DFT results

With PET-OMat-S (machine-learned potential), we obtain for IrCu [Fddd] a B0 of 233 GPa.
Calculations on Ca4InSb [P4/mmm] with PBEsol yield a B0 of 31 GPa.
With PET-MAD-S 1.6 (machine-learned potential), we obtain for ScPtAgIn [F-43m] a B0 of 119 GPa.
Calculations on Hf3Zr3GaBi2 [P-62m] with PBEsol yield a B0 of 116 GPa.
With PBEsol, we obtain for BaY2O4 [Fd-3m] a B0 of 113 GPa.
Calculations on Ti3VMoC5 [Cm] with GFN1-xTB (tight binding) yield a B0 of 258 GPa.
Calculations on ordered Hf0.75Ti0.25WAs2 [Cm] with PET-OMAD-S (machine-learned potential) yield a B0 of 148 GPa.
Calculations on PdSnF6 [P-31c] with SevenNet-0 (machine-learned potential) (remark: doubtful: the cell is unstable against strain in DFT) yield a B0 of 28 GPa.
With PBEsol, we obtain for ordered TiNi6Al0.5Ga0.5 [I4/mmm] a B0 of 212 GPa.
With PET-OMAD-S (machine-learned potential), we obtain for IrAu8 [I4/mmm] a B0 of 181 GPa.
Calculations on TiMo8 [I4/mmm] with EAM (force field) yield a B0 of 239 GPa.
Calculations on ZrNiBi [F-43m] with MACE-MPA-0 (machine-learned potential) yield a B0 of 117 GPa.
With PBEsol, we obtain for WCo2Ni [I4/mmm] a B0 of 296 GPa.
With PET-OMat-S (machine-learned potential), we obtain for ZrPd4Al3 [R-3m] a B0 of 138 GPa.
With PET-OMAD-S (machine-learned potential), we obtain for In10N2AsP5Sb2 [Pm] a B0 of 62 GPa.
With PBEsol, we obtain for AlB2-type TaB2 [P6/mmm] a B0 of 320 GPa. Measurements on it find a bulk modulus of 336.3 GPa (AlB2-type hexagonal, powder, equation of state from high-pressure X-ray diffraction).
Calculations on Hf3Rh2PdAl3 [P-62m] with PET-OMat-S (machine-learned potential) yield a B0 of 141 GPa.
With rVV10, we obtain for CaTlTeI [R3m] a B0 of 23 GPa.
With PBEsol, we obtain for FeIr4Zn [P4/mmm] (remark: not the ground state) a B0 of 264 GPa.
With MACE-MPA-0 (machine-learned potential), we obtain for V3BC [Cmcm] a B0 of 251 GPa.
With PET-OMat-S (machine-learned potential), we obtain for Ti2NbCo [P4/mmm] a B0 of 147 GPa.
Calculations on W5MoAlNi [Pmm2] with PET-OMat-S (machine-learned potential) yield a B0 of 240 GPa.
Calculations on Mg3AuZn8 [R3m] with PET-OMAD-S (machine-learned potential) yield a B0 of 82 GPa.
Calculations on Sc6AlN7 [R-3m] with PBEsol yield a B0 of 217 GPa.
Calculations on chalcopyrite CdSnP2 with r2SCAN yield a B0 of 65 GPa.
Calculations on Ti4AlSiN2 [P-6m2] with PET-MAD-S 1.6 (machine-learned potential) yield a B0 of 154 GPa.
With PET-OMat-S (machine-learned potential), we obtain for MgFe2 [P6_3/mmc] a B0 of 92 GPa.
With PET-OMat-S (machine-learned potential), we obtain for PdAu3In3Sn3 [P3m1] a B0 of 64 GPa.
With PBEsol, we obtain for InAl6N7 [Imm2] a B0 of 189 GPa.
Calculations on Co5Pt4 [I4/mmm] with MEAM (force field) yield a B0 of 231 GPa.
Calculations on Na2SnICl3 [Amm2] with PET-OMat-S (machine-learned potential) yield a B0 of 14 GPa.
With PET-OMat-S (machine-learned potential), we obtain for ordered Hg0.25Zn0.75S0.75Se0.25 [P3m1] a B0 of 59 GPa.